formula; symmetry; system; experimental value; functional; remark; result
orthorhombic Co4SiV; Pmc21, No. 26; -; -; DFT (PBE); -; "DOS within ~0.4 eV of EF 0.881 states/eV per atom; spin polarization ratio near the Fermi energy -10.48 %; max. atomic spin moment ms 0.463 μ_B"
tetragonal RhCoAl2; P4/mmm, No. 123; neutral Co vacancy, 32-atom cell; -; DFT (r2SCAN); -; "DOS within ~0.4 eV of EF 0.257 states/eV per atom; spin polarization ratio near the Fermi energy 15.01 %; net μ_spin per cell 1.387 μ_B; max. atomic spin moment ms 0.646 μ_B"
Ge2SiC; R3m; -; -; DFT (LDA); -; DOS within ~0.4 eV of EF 0.134 states/eV per atom
MoIr; P-6m2; neutral Ir-on-Mo antisite, 36-atom cell; -; DFT (PBEsol); -; DOS within ~0.4 eV of EF 0.760 states/eV per atom
trigonal NbWS3Te; P3m1, No. 156; Nb-site Ta, 1 in 4; -; DFT (LDA); doubtful; DOS within ~0.4 eV of EF 0.477 states/eV per atom
orthorhombic VW; Cmmm, No. 65; vanadium-site Ti, 25% Ti; -; DFT (PBEsol); -; DOS within ~0.4 eV of EF 1.002 states/eV per atom
orthorhombic Sn3SbAs2; Immm, No. 71; -; -; PBEsol+D3; -; DOS within ~0.4 eV of EF 0.452 states/eV per atom
cubic Hf4C3N; Pm-3m, No. 221; neutral C-on-N antisite defect, 32-atom cell; -; DFT (PBE); -; DOS within ~0.4 eV of EF 0.182 states/eV per atom
trigonal Pt2Al3; P-3m1, No. 164; Al-site Ge (11-fold site), 1 in 18; -; DFT (PBEsol); -; DOS within ~0.4 eV of EF 0.188 states/eV per atom
monoclinic HfZr2Ti2N5; Cm, No. 8; neutral Ti-on-Zr antisite defect (site 2 of 2), 30-atom cell; -; SCAN; -; DOS within ~0.4 eV of EF 0.378 states/eV per atom
monoclinic Be3Ti; C2/m, No. 12; neutral Ti vacancy (16-fold site), 36-atom cell; -; r2SCAN+rVV10; -; "DOS within ~0.4 eV of EF 0.374 states/eV per atom; spin polarization ratio near the Fermi energy 3.15 %; net μ_spin per cell 5.47 μ_B; max. atomic spin moment ms 0.629 μ_B"
orthorhombic BaSrZrRuO6; Pmmm, No. 47; -; -; DFT (PBEsol); doubtful; "DOS within ~0.4 eV of EF 0.372 states/eV per atom; max. atomic spin moment ms 0.547 μ_B"
KNaInAl; I-4m2; -; -; r2SCAN+rVV10; -; DOS within ~0.4 eV of EF 0.140 states/eV per atom
monoclinic In5AlN4As2; Cm, No. 8; -; -; SCAN; -; DOS within ~0.4 eV of EF 0.080 states/eV per atom
hexagonal Fe3N; P6322, No. 182; -; ordered moment = 2.2 μB (powder, for Fe, 4.2 K, time-of-flight neutron diffraction); DFT (PBE); -; "DOS within ~0.4 eV of EF 0.862 states/eV per atom; spin polarization ratio near the Fermi energy -43.59 %; max. atomic spin moment ms 2.082 μ_B"
tetragonal YCuAs2; P4/nmm, No. 129; neutral Y vacancy, 32-atom cell; -; DFT (r2SCAN); -; DOS within ~0.4 eV of EF 0.333 states/eV per atom
hexagonal MnB2; P6/mmm, No. 191; neutral B self-interstitial, 24-atom cell; -; DFT (LDA); -; "DOS within ~0.4 eV of EF 0.422 states/eV per atom; spin polarization ratio near the Fermi energy 0.54 %; net μ_spin per cell 1.091 μ_B; max. atomic spin moment ms 1.939 μ_B"
trigonal Ti2W2AlC3; P3m1, No. 156; Al-site Ge (next to 6 Al and 6 Ti), 25% Ge; -; DFT (r2SCAN); -; DOS within ~0.4 eV of EF 0.310 states/eV per atom
rhombohedral NbSiC2; R3m, No. 160; neutral Nb vacancy, 28-atom cell; -; DFT (PBE); doubtful; DOS within ~0.4 eV of EF 0.270 states/eV per atom
trigonal GeSi2C2Sn; P3m1, No. 156; -; -; DFT (LDA); -; DOS within ~0.4 eV of EF 0.130 states/eV per atom
hexagonal ReRu3; P63/mmc, No. 194; Re-site Cd, 1 in 6; -; rev-vdW-DF2; -; DOS within ~0.4 eV of EF 0.889 states/eV per atom
NiIr3Ge2Si2; Fmm2; -; -; DFT (PBE); -; DOS within ~0.4 eV of EF 0.482 states/eV per atom
PtPdSi; I-4m2; -; -; DFT (PBEsol); -; DOS within ~0.4 eV of EF 0.414 states/eV per atom
cubic Li2CdPd; Fm-3m, No. 225; -; -; PW91; -; DOS within ~0.4 eV of EF 0.320 states/eV per atom
Ag5PdSn2; Pmm2; -; -; DFT (PBEsol); -; DOS within ~0.4 eV of EF 0.307 states/eV per atom
trigonal HfNbN2; P3m1, No. 156; neutral N vacancy, 36-atom cell; -; DFT (PBE); -; DOS within ~0.4 eV of EF 0.370 states/eV per atom
hexagonal MoSiC2; P63mc, No. 186; -; -; DFT (LDA); -; DOS within ~0.4 eV of EF 0.444 states/eV per atom
Ti3CN2; P-3m1; -; -; DFT (PBEsol); -; DOS within ~0.4 eV of EF 0.361 states/eV per atom
WTiNb2O8; Pm; -; -; DFT (PBE); -; DOS within ~0.4 eV of EF 0.471 states/eV per atom
BiRuO3; R3c; -; -; PW91; doubtful; DOS within ~0.4 eV of EF 0.634 states/eV per atom
tetragonal CoNiSi4; P4/mmm, No. 123; neutral Co vacancy, under -1% of biaxial strain in the (001) plane, 24-atom cell; -; DFT (PBEsol); -; DOS within ~0.4 eV of EF 0.229 states/eV per atom
Ta; Im-3m; Zr substituting for Ta, 1 in 32; -; DFT (PBE); -; DOS within ~0.4 eV of EF 1.270 states/eV per atom